Calculations on the (10-10) facet of trigonal Al6PdLa2 (P-3m1) (15.7 Å film) with HSE06 yield a N(E) within ~0.2 eV of EF of 0.452 states/eV per atom.

Calculations on the (010) surface of Sr2ZrO4 (Pbam) (15.3 Å film) with r²SCAN yield an E_surf of 1.26 J m⁻².

Calculations on substitutional W on the Mo site (W_Mo) in rhombohedral MoTi4C4N (R-3m) (1 in 4) with GGA-PBEsol yield a substitution energy E_sub of -0.03 eV.

With GGA-PBEsol, we obtain for the (111) surface of Y2Ni6B (Fm-3m) (4.5 Å film) an E_vac − EF of 3.36 eV.

With vdW-DF2, we obtain for substitutional Bi on the Te site (Bi_Te) (site 1 of 4) in trigonal MoTiTe4 (P-3m1) (1 in 24) (remark: doubtful: it includes the strain energy of another functional's geometry) a substitution energy E_sub of 1.67 eV.

Calculations on Mo2CrRuN4 (P-3m1) with MACE-MPA-0 (machine-learned potential) yield a lowest optical phonon frequency at Γ (imaginary shown as negative) of 79.31 cm^-1.

With GW (G0W0@PBEsol), we obtain for monoclinic GaInS2 (P21/m) a theoretical energy gap of 1.71 eV.

With r2SCAN+rVV10, we obtain for substitutional S on the O site (S_O) (site 7 of 8) in monoclinic TiHfGe2O8 (Pm) (1 in 32) (remark: doubtful: the cells may differ in a second way, such as a distortion that only some of them made, so their differences needn't come from the stated change) a substitution energy E_sub of 3.10 eV.

With mBEEF, we obtain for Hf2Zr2CoRuSi4 (Cm) (remark: doubtful: it includes the strain energy of another functional's geometry) an excess enthalpy over a mechanical mixture of C2/m HfZrCoSi2 and C2/m HfZrRuSi2 of 9.958 meV per atom.

With r2SCAN+SOC, we obtain for a neutral Au-on-Hf antisite (Au_Hf) (10-fold site) in tetragonal Au5Hf3 (P4/mmm) (32-atom cell, Au-rich) (remark: doubtful: it includes the strain energy of another functional's geometry) an energy of formation of 0.02 eV.

Calculations on substitutional Sb on the Se site (Sb_Se) in tetragonal Cu2Sc2Sr3O5Se2 (I4/mmm) (1 in 4) with r²SCAN yield a substitution energy E_sub of 1.94 eV.

Calculations on orthorhombic SnCu4Ba2Ge3 (C222) with r²SCAN yield a N(E) within ~0.4 eV of EF of 0.477 states/eV per atom.

Calculations on tetragonal Rh2CeSi2 (I4/mmm) with GGA-PBEsol yield a unit-cell edge length a of 4.039 Å and a c-axis lattice parameter of 10.03 Å. Experiment gives it a = 4.09, c = 10.18 Å (ThCr2Si2-type tetragonal, literature value).

With HSE06, we obtain for the (10-10) facet of trigonal Cu4PtCo (P-3m1) (13.5 Å film) a theoretical energy gap of 0.00 eV.

Calculations on monoclinic ReTa9Si17 (C2) with r²SCAN yield a N(E) within ~0.4 eV of EF of 0.339 states/eV per atom.

With HSE12s, we obtain for a nanosheet of Mg2SeI2 an ionisation energy of 6.89 eV.

With HSE12s, we obtain for ZrCu2Zn (Fm-3m) a N(E) within ~0.2 eV of EF of 0.250 states/eV per atom and a ⟨vF⟩ of 6.533 10⁵ m/s.

Calculations on substitutional Sb on the Al site (Sb_Al) in vanadium aluminum carbide MAX phase (1 in 8) with r2SCAN+SOC yield a substitution energy E_sub of 1.01 eV.

Calculations on the (010) facet of triclinic Cu2BaSb2Se6 (P-1) (6.8 Å film) with LDA yield an ionisation energy of 5.23 eV.

With r²SCAN, we obtain for rhombohedral SnCd9Se8 (R3m) (far pair) (remark: doubtful) a total spin moment per cell of 4 μ_B and a pairwise interaction energy ΔE_int (positive = repulsive) of -0.191 eV.

With r²SCAN, we obtain for the (100) facet of orthorhombic hafnium digermanide (HfGe2) (Cmcm) (3.8 Å film) an E_surf of 1.56 J m⁻².

With GGA-PBEsol, we obtain for monoclinic copper(II) chromate (CuCrO4) (C2/c) a unit-cell edge length a of 7.587 Å, a unit cell dimension b of 6.538 Å and a c-axis lattice parameter of 7.728 Å.

Calculations on Ta2W3C5 (P-6m2) with LDA (remark: doubtful: it includes the strain energy of another functional's geometry) yield a ΔHf of -0.25 eV per atom.

Calculations on substitutional Cl on the Se site (Cl_Se) (site 3 of 3) in monoclinic Sb4Se3 (C2/m) (1 in 18) with TM (remark: doubtful: it includes the strain energy of another functional's geometry) yield a substitution energy E_sub of -0.07 eV.

Calculations on SmCo2Ge2 (I4/mmm) with HSE06 yield a N(E) within ~0.2 eV of EF of 0.491 states/eV per atom, a spin polarisation of the electronic states near the Fermi level of 47.57 % and a maximum local spin moment of 5.705 μ_B.

Calculations on the (11-20) facet of delafossite AgScO2 (9.6 Å film) with WC (remark: doubtful: it includes the strain energy of another functional's geometry) yield an E_surf of 1.05 J m⁻².

Calculations on In substituting for Zn in ZrTiZn4 (F-43m) (1 in 16) with LDA (remark: doubtful: it includes the strain energy of another functional's geometry) yield a substitution energy E_sub of 0.41 eV.

Calculations on tetragonal Cu4NiRh (P4/mmm) with r²SCAN yield a bulk modulus B of 188 GPa.

Calculations on the (110) surface of SrGeN2 (I-42d) (6.0 Å film) with TASK yield an ionisation energy of 3.62 eV.

With SG4, we obtain for a neutral Hf monovacancy (V_Hf) in orthorhombic Ti2HfC (Cmmm) (36-atom cell) a N(E) within ~0.4 eV of EF of 0.945 states/eV per atom.

Calculations on a neutral P monovacancy (V_P) (site 2 of 2) in hexagonal Ta5As2P3 (P-6m2) (30-atom cell) with r2SCAN+SOC yield a N(E) within ~0.4 eV of EF of 0.285 states/eV per atom.

Calculations on YNp3H8 (Pm-3m) with MACE-MPA-0 (machine-learned potential) yield an isotropic shear modulus μ (Hill approximation) of 29.65 GPa, a polycrystalline Young's modulus (Hill) of 77.77 GPa, a maximum zone-centre vibrational frequency of the computational cell of 1057 cm^-1, an excess enthalpy over a mechanical mixture of Fm-3m NpH2 and Fm-3m YH2 of 7.534 meV per atom, a Hill-averaged Poisson ratio of 0.311 and an aggregate compressional wave velocity VP of 3.426 km s⁻¹.